Q: What does DFT-PBEsol give for ordered BaZr₀.₇₅Ti₀.₂₅O₃ [No. 123] (at 4 GPa)?
A: The electron effective mass is 0.68 m_0.

Q: What does DFT-PBEsol give for zinc tungsten oxide [No. 88]?
A: The electron effective mass is 1.01 m_0.

Experiment gives PbTe (Fm-3m) an electron mass of 0.22 m_e (mean value).
Q: What does rev-vdW-DF2 give for lead monotelluride [No. 63]?
A: The electron effective mass is 0.19 m_0.

Q: What does DFT (r2SCAN) give for Sc₃GaAl₂N₆ [No. 8] (-1.6% uniaxial strain along [001])?
A: The electron effective mass is 0.78 m_0.

As measured, Cd2GeO4 (amorphous) has an electron mass of 0.33 m_e.
Task: estimate the optPBE-vdW result for cadmium orthogermanate [No. 55].
Answer: electron effective mass 0.13 m_0

Task: estimate the DFT-PBEsol result for Al7As3Sb4 [R3] (on the lattice of Ga7As3Sb4).
Answer: electron effective mass 0.32 m_0

Q: What does WC give for GaBN₂ [No. 156]?
A: The electron effective mass is 0.38 m_0.

Q: What does DFT (r2SCAN) give for BiSbSe₃ [No. 8] (remark: doubtful)?
A: The electron effective mass is 0.16 m_0.

In the lab, unstrained WO3 (P21/c) shows an electron mass of 0.9 m_e (298 K, approximate value).
Task: estimate the DFT-PBEsol result for tungstia [No. 113] (+1.5% biaxial strain in the (110) plane) (remark: doubtful).
Answer: electron effective mass 0.31 m_0

Task: estimate the DFT-PBEsol result for Cs₃TeO₃F₃ [No. 146].
Answer: electron effective mass 0.66 m_0

When unstrained ZnO (P63mc) is measured, the electron mass is 0.24 mₑ.
Task: estimate the TASK result for zinc monoxide (+2.25% shear strain between [11-20] and [1-100]).
Answer: electron effective mass 0.25 m_0

Task: estimate the DFT (r2SCAN) result for ordered Sr₀.₅Ca₀.₅Ti₂O₅ [No. 1] (-3% biaxial strain in the (100) plane, other dimensions held).
Answer: electron effective mass 1.21 m_0

Q: What does DFT (r2SCAN) give for CsAgBr2 [P4/nmm]?
A: The electron effective mass is 0.30 m_0.

Task: estimate the AM05 result for KAg₃ZrSe₂S₂ [No. 35] (+1% biaxial strain in the (001) plane).
Answer: electron effective mass 0.31 m_0

Task: estimate the DFT (r2SCAN) result for a two-dimensional (2D) nanosheet of yttrium triiodide.
Answer: electron effective mass 0.63 m_0

Task: estimate the DFT (r2SCAN) result for ScGaO₃ [No. 194].
Answer: electron effective mass 0.30 m_0